{"formula": "H1 Li2", "sg": "P-3m1", "xc": "DFT-LDA", "remark": "doubtful", "volume [Å³ per atom]": 10.7}
{"formula": "α-Sn", "sg": "Fd-3m", "xc": "r2SCAN meta-GGA", "volume [Å³ per atom]": 35.2, "measured": "volume 34.19 Å³/atom (diffraction)"}
{"formula": "O4 Si1 Ti1", "sg": "I41md", "xc": "r2SCAN meta-GGA", "volume [Å³ per atom]": 9.2}
{"formula": "S", "sg": "P3221", "case": "at 1.5 gigapascals", "xc": "PET-OMat-S+D3(BJ) (machine-learned potential)", "volume [Å³ per atom]": 20.9, "measured": "S (Fddd) at ambient pressure: volume 25.76 Å³/atom (298 K, diffraction)"}
{"formula": "ordered Ge1.5Si1.5N4", "sg": "Cc", "case": "+1% biaxial strain parallel to (100)", "xc": "DFT (PBE)", "volume [Å³ per atom]": 11.9}
{"formula": "Bi2O2Se", "sg": "I4/mmm", "xc": "DFT (PBEsol)", "volume [Å³ per atom]": 18.3, "measured": "volume 18.49 Å³/atom (diffraction)"}
{"formula": "TiMo3N4", "sg": "P2/m", "case": "-0.8% biaxial strain in the (001) plane", "xc": "DFT (PBEsol)", "volume [Å³ per atom]": 9.5}
{"formula": "Br2 K2 Na2 O1", "sg": "I4/mmm", "xc": "PBE+D3(BJ)", "volume [Å³ per atom]": 27.6}
{"formula": "Al1 Ta1", "sg": "P4/mmm", "xc": "DFT (PBE)", "volume [Å³ per atom]": 16.8}
{"formula": "N5 V1 W4", "sg": "P-6m2", "case": "-0.75% biaxial strain parallel to (0001)", "xc": "DFT (PBE)", "volume [Å³ per atom]": 10.0}
{"formula": "Al1 As3 In6 P4", "sg": "R3m", "xc": "DFT-LDA", "volume [Å³ per atom]": 25.5}
{"formula": "Ge1 Si11", "sg": "R3", "xc": "r2SCAN meta-GGA", "volume [Å³ per atom]": 20.3}
{"formula": "Co1 F4 Li1", "sg": "P21/c", "case": "uniaxial strain ∥ [100]: -2%", "xc": "DFT (PBE)", "remark": "not the ground state", "volume [Å³ per atom]": 11.1, "measured": "unstrained Co1 F4 Li1 (P21/c): volume 10.61 Å³/atom (diffraction)"}
{"formula": "Br2 Nb1 P2 W1", "sg": "P-6m2", "case": "-1.6% biaxial strain parallel to (0001)", "xc": "rev-vdW-DF2", "volume [Å³ per atom]": 18.9}
{"formula": "TeSe", "sg": "P1", "case": "P1 order with 33% unlike pairs", "xc": "DFT (PBE)", "volume [Å³ per atom]": 32.2}
{"formula": "HfSi2CGe2", "sg": "P3m1", "xc": "DFT (PBE)", "volume [Å³ per atom]": 16.7}
{"formula": "Al2 Mg1 O4", "sg": "Imma", "case": "-1.2% biaxial strain parallel to (010)", "xc": "DFT (PBE)", "volume [Å³ per atom]": 9.4, "measured": "unstrained Al2 Mg1 O4 (Fd-3m): volume 9.87 Å³/atom (diffraction)"}
{"formula": "Cs2 I6 Pd1", "sg": "I4/mmm", "case": "-1% biaxial strain parallel to (001)", "xc": "WC", "volume [Å³ per atom]": 38.4}
{"formula": "In1 Sn1", "sg": "P63/mmc", "xc": "DFT (PBEsol)", "volume [Å³ per atom]": 28.3}
{"formula": "Al1 Cu2 Ni1", "sg": "Cmmm", "case": "-1.5% biaxial strain parallel to (010)", "xc": "DFT (PBE)", "volume [Å³ per atom]": 12.2}
{"formula": "Ga6 N8 Si1 Zn1", "sg": "Pm", "xc": "WC", "volume [Å³ per atom]": 11.2}
{"formula": "W", "sg": "P63/mmc", "xc": "r2SCAN meta-GGA", "volume [Å³ per atom]": 16.4, "measured": "W (Im-3m): volume 15.85 Å³/atom (298 K, diffraction)"}
{"formula": "Bi2Te3-type In2Te3", "xc": "DFT-LDA", "volume [Å³ per atom]": 29.3, "measured": "In2Te3 (F-43m): volume 35.18 Å³/atom (diffraction)"}
{"formula": "AlSb", "sg": "F-43m", "xc": "DFT (PBEsol)", "volume [Å³ per atom]": 29.2, "measured": "volume 28.86 Å³/atom (diffraction)"}
{"formula": "Au1 Cu1 Sn2", "sg": "Pmma", "xc": "DFT (PBE)", "volume [Å³ per atom]": 22.0}
{"formula": "Hf1 S1 Se1", "sg": "R3m", "case": "uniaxial strain ∥ [1-100]: +1.2%", "xc": "r²SCAN+D3(BJ)", "volume [Å³ per atom]": 23.7}
{"formula": "Ge1 Ti1", "sg": "R-3m", "xc": "rev-vdW-DF2", "volume [Å³ per atom]": 18.6}
{"formula": "ordered PdGe0.25Si0.75", "sg": "Pm", "xc": "DFT (PBE)", "volume [Å³ per atom]": 15.5}
{"formula": "Al4 La3 O12 Y1", "sg": "Im-3m", "case": "at 6 gigapascals", "xc": "DFT (PBEsol)", "volume [Å³ per atom]": 10.3}
{"formula": "La1 O2 S1 V1", "sg": "P4/mmm", "case": "at 4 gigapascals", "xc": "PET-OMat-S (machine-learned potential)", "volume [Å³ per atom]": 15.0}
{"formula": "Ge4 Nb1 Ti1", "sg": "F222", "case": "-1.5% biaxial strain parallel to (001)", "xc": "DFT (PBE)", "volume [Å³ per atom]": 15.9}
{"formula": "Au1 Fe1 Si2", "sg": "Pmn21", "xc": "PET-OMat-S (machine-learned potential)", "volume [Å³ per atom]": 14.3}